Simulation summary

Formula & Space group & Case & Functional & Remark & top zone-centre optical mode [cm⁻¹] & experiment \\
\hline
ordered Hg0.5Zn0.5Te & No. 160 & - & DFT (LDA) & without LO-TO splitting & 180 & - \\
GeTiO3 & Pm-3m & - & DFT (LDA) & without LO-TO splitting & 607 & - \\
LuScO2Br2 & No. 99 & -1.2% biaxial strain in the (001) plane & PBE+D3(BJ) & without LO-TO splitting & 601 & - \\
KNaVNbO6 & No. 47 & on the lattice of KNaTaNbO6 & DFT-PBE & without LO-TO splitting & 695 & - \\
MoAg & No. 67 & - & SevenNet-l3i5 (machine-learned potential) & doubtful: it relaxed to a cell whose proportions differ from the given one's by over 8%; without LO-TO splitting & 206 & - \\
CdMnS2 & Cm & - & DFT-PBEsol & without LO-TO splitting & 309 & - \\
CdSnPAs & No. 160 & - & PET-OMat-S (machine-learned potential) & without LO-TO splitting & 311 & - \\
RuNb3O8 & Immm & - & MACE-MPA-0 (machine-learned potential) & without LO-TO splitting & 629 & - \\
carborundum & No. 166 & - & DFT-PBE & without LO-TO splitting & 876 & SiC (3C (zinc blende), F-43m): highest zone-centre phonon 797.5 cm⁻¹ (292 K, FTIR reflectance) \\
SnGeSb4Te8 & No. 12 & - & MACE-MPA-0 (machine-learned potential) & without LO-TO splitting & 141 & - \\
GeYSbS4 & I-4m2 & - & SevenNet-l3i5 (machine-learned potential) & without LO-TO splitting & 246 & - \\
germanium(IV) selenide & No. 122 & +4.5% uniaxial strain along [001], other dimensions held & DFT-PBE & without LO-TO splitting & 275 & - \\
Hf2Ta3N5 & R-3m & - & PET-OMat-S (machine-learned potential) & without LO-TO splitting & 542 & - \\
InSbSe3 & No. 160 & +1.5% biaxial strain in the (0001) plane, other dimensions held & rVV10 & without LO-TO splitting & 184 & - \\
K2NiF4-type dibarium stannate & - & +3% biaxial strain in the (110) plane, other dimensions held & DFT-PBEsol & without LO-TO splitting & 555 & - \\
rhombohedral chromium(III) bromide & - & - & r²SCAN+rVV10 & without LO-TO splitting & 305 & highest zone-centre phonon 278 cm⁻¹ (rhombohedral BiI3 type, single crystal, Raman spectroscopy) \\
diruthenium phosphide & No. 225 & - & DFT-PBE & without LO-TO splitting & 352 & - \\
MgLa2GeO6 & No. 123 & - & MACE-MPA-0 (machine-learned potential) & without LO-TO splitting & 705 & - \\
ordered Hg0.5Zn0.5S & No. 8 & - & Stillinger-Weber (force field) & without LO-TO splitting & 446 & - \\
PbZrO3 & P4mm & -2.25% biaxial strain in the (001) plane & DFT-PBE & without LO-TO splitting & 567 & - \\
Li5Cl4Br & I4/mmm & - & PET-OMAD-S (machine-learned potential) & without LO-TO splitting & 374 & LiBr0.2Cl0.8 (alloy, Fm-3m): highest zone-centre phonon 189 cm⁻¹ (film, 295 K, far-infrared transmission minimum) \\
ordered Ge0.75Si0.25 & No. 166 & +0.5% biaxial strain in the (0001) plane & PET-MAD-S 1.6 (machine-learned potential) & without LO-TO splitting & 463 & - \\
InAlAsSb & No. 156 & - & SevenNet-0 (machine-learned potential) & without LO-TO splitting & 301 & - \\
yttrium orthotantalate & No. 115 & - & DFT (LDA) & without LO-TO splitting & 683 & YTaO4 (M fergusonite (monoclinic)): highest zone-centre phonon 825 cm⁻¹ (Raman-active modes only, Raman spectroscopy) \\
osbornite (titanium mononitride) & - & - & DFT-PBEsol & without LO-TO splitting & 535 & - \\
LaAuAl3 & No. 107 & - & MACE-MPA-0 (machine-learned potential) & without LO-TO splitting & 329 & - \\
ordered Hf0.25Zr0.75S2 & No. 215 & - & MACE-MPA-0 (machine-learned potential) & without LO-TO splitting & 352 & - \\
wurtzite indium(III) phosphide & No. 186 & +1.6% uniaxial strain along [1-100], other dimensions held & GFN1-xTB (tight binding) & without LO-TO splitting & 328 & unstrained InP (zinc blende (B3), F-43m): highest zone-centre phonon 306.9 cm⁻¹ (confocal micro-Raman) \\
W6CoCu & Pm-3 & - & MACE-MPA-0 (machine-learned potential) & without LO-TO splitting & 168 & - \\
ZnSn3O4 & No. 107 & - & SevenNet-l3i5+D3(BJ) (machine-learned potential) & without LO-TO splitting & 530 & - \\
AlBP2 & No. 156 & on the lattice of GaBP2 & DFT-r2SCAN & without LO-TO splitting & 716 & - \\
hexagonal close-packed iridium & - & -2% biaxial strain in the (0001) plane & DFT-PBE & without LO-TO splitting & 188 & - \\